[PET-MAD-S 1.6 (machine-learned potential)] V₂SiMoC₄ (space group P3m1, #156), -1.5% (0001) biaxial strain, out-of-plane dimension fixed (remark: without LO-TO splitting): highest phonon wavenumber at q = 0 (without LO–TO splitting) = 813 cm-1
[r²SCAN+D3(BJ)] HfSn₃SSe₇ (space group P3m1, #156), +1.2% equibiaxial strain in (0001) (remark: without LO-TO splitting): highest phonon wavenumber at q = 0 (without LO–TO splitting) = 311 cm-1
[rVV10] BiSeBr (space group P6₃mc, #186), +1.5% equibiaxial strain in (0001) (remark: without LO-TO splitting): highest phonon wavenumber at q = 0 (without LO–TO splitting) = 174 cm-1 [lab value: BiSeBr (Pnma): highest zone-centre phonon = 180 cm⁻¹ (film, Raman)]
[Stillinger-Weber (force field)] Cd₃Zn₃S₅Se (space group P3m1, #156) (remark: without LO-TO splitting): highest phonon wavenumber at q = 0 (without LO–TO splitting) = 445 cm-1
[r2SCAN] calcium zinc oxide (CaZn₇O₈) (space group P3m1, #156) (remark: without LO-TO splitting): highest phonon wavenumber at q = 0 (without LO–TO splitting) = 558 cm-1
[rVV10] Pb₂ZnO₂I₂ (space group C2/m, #12) (remark: without LO-TO splitting): highest phonon wavenumber at q = 0 (without LO–TO splitting) = 538 cm-1
[MACE-MPA-0+D3(BJ) (machine-learned potential)] Ca₃GeO (space group Imma, #74) (remark: without LO-TO splitting): highest phonon wavenumber at q = 0 (without LO–TO splitting) = 362 cm-1
[PET-OMat-S (machine-learned potential)] Y₂SiAlC (space group P4/mmm, #123) (remark: without LO-TO splitting): highest phonon wavenumber at q = 0 (without LO–TO splitting) = 787 cm-1
[SevenNet-0 (machine-learned potential)] Ag8SF6 (space group R-3) (remark: without LO-TO splitting): highest phonon wavenumber at q = 0 (without LO–TO splitting) = 284 cm-1
[PBEsol] lithium magnesium titanium selenide (Li₂MgTiSe₄) (space group I4̄, #82) (remark: without LO-TO splitting): highest phonon wavenumber at q = 0 (without LO–TO splitting) = 345 cm-1
[PET-MAD-S 1.6 (machine-learned potential)] InB4NAs4 (space group R3m) (remark: without LO-TO splitting): highest phonon wavenumber at q = 0 (without LO–TO splitting) = 919 cm-1
[PET-MAD-S 1.6 (machine-learned potential)] magnesium lead tin selenide (MgPbSnSe₃) (space group P3m1, #156) (remark: without LO-TO splitting): highest phonon wavenumber at q = 0 (without LO–TO splitting) = 235 cm-1
[r2SCAN] chalcopyrite AgTlSe2 (space group I-42d) (remark: without LO-TO splitting): highest phonon wavenumber at q = 0 (without LO–TO splitting) = 175 cm-1
[HSE06] SrZnSb (space group C2/m) (remark: without LO-TO splitting): highest phonon wavenumber at q = 0 (without LO–TO splitting) = 180 cm-1
[SG4] InGaAsSb (space group Pmm2, #25) (remark: without LO-TO splitting): highest phonon wavenumber at q = 0 (without LO–TO splitting) = 232 cm-1
[PBEsol] Nb2MoO8 (space group P1) (remark: without LO-TO splitting): highest phonon wavenumber at q = 0 (without LO–TO splitting) = 943 cm-1
[HSE06+D3] LaH₂Br (space group R3̄m, #166), at 1.5 gigapascals (remark: without LO-TO splitting): highest phonon wavenumber at q = 0 (without LO–TO splitting) = 1148 cm-1
[vdW-DF2] intermetallic KSrBi (space group F4̄3m, #216) (remark: without LO-TO splitting): highest phonon wavenumber at q = 0 (without LO–TO splitting) = 117 cm-1
[PBEsol] barium copper oxide (Ba₂CuO₃) (space group Immm, #71) (remark: without LO-TO splitting): highest phonon wavenumber at q = 0 (without LO–TO splitting) = 469 cm-1
[PBEsol] HgTlInSnBr₄ (space group Cm, #8) (remark: without LO-TO splitting): highest phonon wavenumber at q = 0 (without LO–TO splitting) = 128 cm-1
[SevenNet-l3i5 (machine-learned potential)] Pb3S2Se (space group P4/mmm) (remark: without LO-TO splitting): highest phonon wavenumber at q = 0 (without LO–TO splitting) = 198 cm-1
[LDA] BSi₂As (space group I4̄2d, #122), at 1.5 gigapascals (remark: without LO-TO splitting): highest phonon wavenumber at q = 0 (without LO–TO splitting) = 766 cm-1
[HSE06+D3(BJ)] LaBr2I (space group R-3m) (remark: without LO-TO splitting): highest phonon wavenumber at q = 0 (without LO–TO splitting) = 184 cm-1
[HISS] Y2C3N6 (space group C2/m), -4.5% biaxial strain in the (001) plane (remark: without LO-TO splitting): highest phonon wavenumber at q = 0 (without LO–TO splitting) = 2207 cm-1